LDA gives cubic potassium hexachlorotellurate(IV) (external pressure of 1 GPa) an average volume per atom of 25 Å³/atom. Experimentally, K2TeCl6 (Fm-3m) at ambient pressure has a volume of 28.96 Å³/atom (diffraction). PBEsol predicts that TiW3Al2C2 [P-3m1] (P-3m1 order with 0% unlike pairs) has an average volume per atom of 13 Å³/atom. PET-MAD-S 1.6 (machine-learned potential) gives AuI (gold monoiodide) [Cmcm] an average volume per atom of 29 Å³/atom. When AuI (P42/ncm) is measured, the volume is 32.48 Å³/atom (diffraction). PBEsol+D3(BJ) gives Li2LaIn [Fm-3m] an average volume per atom of 20 Å³/atom. PBE+U gives Eu2BO3I [P21/c] an average volume per atom of 20 Å³/atom. MACE-MPA-0 (machine-learned potential) predicts that WTiV2Si4 [Pmm2] (-0.75% biaxial strain parallel to (100)) has an average volume per atom of 14 Å³/atom. PBEsol gives Fe15Co [Pm-3m] (-1% uniaxial strain along [001]) an average volume per atom of 11 Å³/atom. PBE predicts that InGaPSb [P3m1] (+1% biaxial strain in the (0001) plane) has an average volume per atom of 29 Å³/atom. r2SCAN predicts that TiIrCo2 [P4/mmm] (-0.5% biaxial strain parallel to (110)) has an average volume per atom of 12 Å³/atom. PBE gives rocksalt silver(I) chloride [Fm-3m] an average volume per atom of 22 Å³/atom. In experiments on AgCl (Fm-3m), the volume is 21.33 Å³/atom (diffraction). PET-OMat-S (machine-learned potential) predicts that Li2NbSbO6 [R3] has an average volume per atom of 12 Å³/atom. PET-MAD-S 1.6+D3(BJ) (machine-learned potential) gives Sb8Te9 [R-3m] (+1% uniaxial strain along [11-20]) an average volume per atom of 32 Å³/atom. In the lab, unstrained Sb8Te9 (R-3m) shows a volume of 31.85 Å³/atom (293 K, diffraction). PBE predicts that HfZrTiN3 [Imm2] (-0.8% biaxial strain parallel to (001)) has an average volume per atom of 11 Å³/atom. PBE+D3(BJ) predicts that Mo2Se3Te [P3m1] (-1.2% biaxial strain in the (0001) plane) has an average volume per atom of 20 Å³/atom. PBE+D3(BJ) predicts that Ga2SeS [P-3m1] has an average volume per atom of 23 Å³/atom. PBEsol predicts that AlAg [P4/nmm] has an average volume per atom of 16 Å³/atom. Experiment gives AlAg (R-3m) a volume of 17.18 Å³/atom (diffraction).